DFT results

P substituting for As (site 2 of 3) in La2MnCo3As4 (space group P-4m2) (1 in 16) was studied in PBEsol+DMFT (remark: not the ground state), where its largest paramagnetic-state d-shell local moment at long times equals 3.489 Bohr magnetons and its highest instantaneous on-site magnetic moment of the d electrons equals 3.646 Bohr magnetons. A (110)-oriented surface of tetragonal AlFe2Si (space group P4/mmm) (7.9 Å film) was studied in r2SCAN, where its specific surface energy equals 1.95 J m⁻². Within PBEsol, a Vac_{Li}^0 center (site 1 of 3) in monoclinic LaLi3At6 (space group C2) (30-atom cell, from the pure elements) is found to have a defect formation energy of 2.88 eV. Within PBEsol, monoclinic AlZnCu4 (space group C2/m) is found to have a volume per atom of 12.1 Å³/atom. The (10-11) surface of Au2AgSn4 (space group R-3m) (11.6 Å film) was studied in LDA, where its vacuum work function equals 4.36 eV. Within LDA, a (110)-oriented surface of tetragonal CuLaCa2 (space group P4mm) (5.1 Å film) is found to have a vacuum work function of 2.80 eV. A neutral Sb-on-As antisite (site 2 of 3) in In6P2As3Sb (space group P1) (24-atom cell, from the pure elements) was studied in PET-OMat-S+D3(BJ) (machine-learned potential), where its defect formation energy equals 0.44 eV. hexagonal MoVN2 (space group P-6m2) was studied in r2SCAN+SOC, where its electronic DOS in a window of about ±0.4 eV centered on the Fermi energy equals 0.448 states/eV per atom. Within PBEsol, trigonal CoFe3Mn6Ge6 (space group P312) is found to have a formation energy from the elements of -0.13 eV atom⁻¹. Within WC, a Pb_{Al} center (site 2 of 5) in tetragonal Al7La2Mg (space group P-4m2) (1 in 28) is found to have an electronic DOS in a window of about ±0.4 eV centered on the Fermi energy of 0.479 states/eV per atom. orthorhombic ScSbTe3 (space group Pnma) was studied in r2SCAN, where its hole effective mass (harmonic mean over directions) equals 0.778 mₑ. Within rVV10, a two-dimensional structure of triclinic Te2As2S (space group P-1) (2 layers) is found to have an ionisation energy of 5.46 eV. Within r2SCAN+rVV10, a (110)-oriented surface of tetragonal Al2SbBi (space group I-42d) (13.3 Å film) is found to have an EA of 4.03 eV. Within r2SCAN, SrFeRuO6 (space group P312) is found to have a computed band gap of 0.21 eV. A Zn_{Al} center in rhombohedral Al6Ge5 (space group R-3c) (1 in 24) was studied in r2SCAN+rVV10, where its substitutional energy equals 0.42 eV. Within HSE06, a neutral Se-on-S antisite in Rb4SSe (space group R-3m) (24-atom cell) is found to have an average outward relaxation of the first-neighbor shell around the defect of 0.056 Å and a largest displacement of a host atom of 0.059 Å. Within PBEsol, a Co_{Ni} center in tetragonal Ni2CeGe2 (space group I4/mmm) (25% Co) is found to have a unit-cell edge length a of 4.056 Å, a cell parameter along the c axis of 9.730 Å, a mean dopant–neighbour distance over the 4 closest atoms of 2.341 Å and a volume change per atom of -0.215 %. Within PET-OMAD-S (machine-learned potential), monoclinic AlGaIn2S6 (space group C2/c) is found to have a G_H of 17.07 GPa, a Young's modulus (Voigt–Reuss–Hill average) of 43.30 GPa, a ν_VRH of 0.268, a v_L (polycrystal) of 3.736 km s⁻¹, a S-wave velocity of the polycrystalline material of 2.102 km s⁻¹ and an elastic-constant Debye temperature T_D of 247.4 K. Within HISS, a (110)-oriented surface of tetragonal Cu2NiPd3 (space group P4/mmm) (8.3 Å film) is found to have a computed band gap of 0.00 eV. Y4Hf2As3P3 (space group Cm) was studied in BEEF-vdW, where its electronic DOS in a window of about ±0.4 eV centered on the Fermi energy equals 0.277 states/eV per atom and its energy of mixing ΔE_mix (reference states: Y2HfP3 and Y2HfAs3, both in space group P-3m1) equals 9.508 meV atom⁻¹. An O_{i}^0 center in tetragonal In3CuAg12 (space group P4/mmm) (32-atom cell) was studied in r2SCAN, where its electronic DOS in a window of about ±0.4 eV centered on the Fermi energy equals 0.288 states/eV per atom. A (11-20)-oriented surface of trigonal Ga3InP3Sb (space group P3m1) (10.1 Å film) was studied in HISS+SOC (remark: doubtful: it includes the strain energy of another functional's geometry), where its specific surface energy equals 0.56 J m⁻². A (010)-oriented surface of orthorhombic Al5Co6Ta (space group Cmmm) (18.3 Å film) was studied in r2SCAN, where its electronic DOS in a window of about ±0.2 eV centered on the Fermi energy equals 0.414 states/eV per atom, its spin polarisation in the vicinity of the Fermi level equals 40.65 % and its highest spin moment of any atom equals 1.164 Bohr magnetons. monoclinic HfGeN2O (space group Cm) was studied in HISS, where its computed width of the largest electronic gap close to E_F equals 4.403 eV and its computed highest occupied to lowest unoccupied eigenvalue gap equals 4.403 eV. Within BEEF-vdW, orthorhombic CuPd5ReTi (space group Immm) is found to have a computed band gap of 0.00 eV. triclinic Al4Cu4Te3SeS4 (space group P1) was studied in PET-MAD-S 1.6+D3(BJ) (machine-learned potential), where its S-wave velocity of the polycrystalline material equals 2.544 km s⁻¹ and its elastic-constant Debye temperature T_D equals 304.8 K. Within HSE06, a (110)-oriented surface of tetragonal V2Ti2HfN5 (space group I4/mmm) (8.5 Å film) is found to have an electronic DOS in a window of about ±0.2 eV centered on the Fermi energy of 0.362 states/eV per atom. cubic GaCo3 (space group Pm-3m) was studied in SCAN+rVV10, where its computed band gap equals 0.00 eV. A (010)-oriented surface of orthorhombic MnSbS2Cl (space group Pnma) (3.8 Å film) was studied in r2SCAN (remark: not the ground state), where its highest spin moment of any atom equals 4.389 Bohr magnetons. A two-dimensional structure of orthorhombic digallium pentatelluride (space group Cmc21) (1 layer) was studied in HISS (remark: doubtful), where its m_e* equals 0.24 mₑ. Within SevenNet-0 (machine-learned potential), a (110)-oriented surface of tetragonal NiCo4Fe5 (space group P4/m) (8.8 Å film) is found to have a specific surface energy of 2.11 J m⁻². Within HSE06, an Ir_{Sn} center in tetragonal TiSn2O4 (space group P42/mbc) (1 in 8) is found to have a computed width of the largest electronic gap close to E_F of 1.767 eV, a computed highest occupied to lowest unoccupied eigenvalue gap of 1.767 eV, a net spin magnetisation per cell of 1 Bohr magnetons and a highest spin moment of any atom of 0.580 Bohr magnetons. Measurements on undoped TiSn2O4 (P42/mbc) find a band gap of 1.5 eV (powder, surface photovoltage spectroscopy).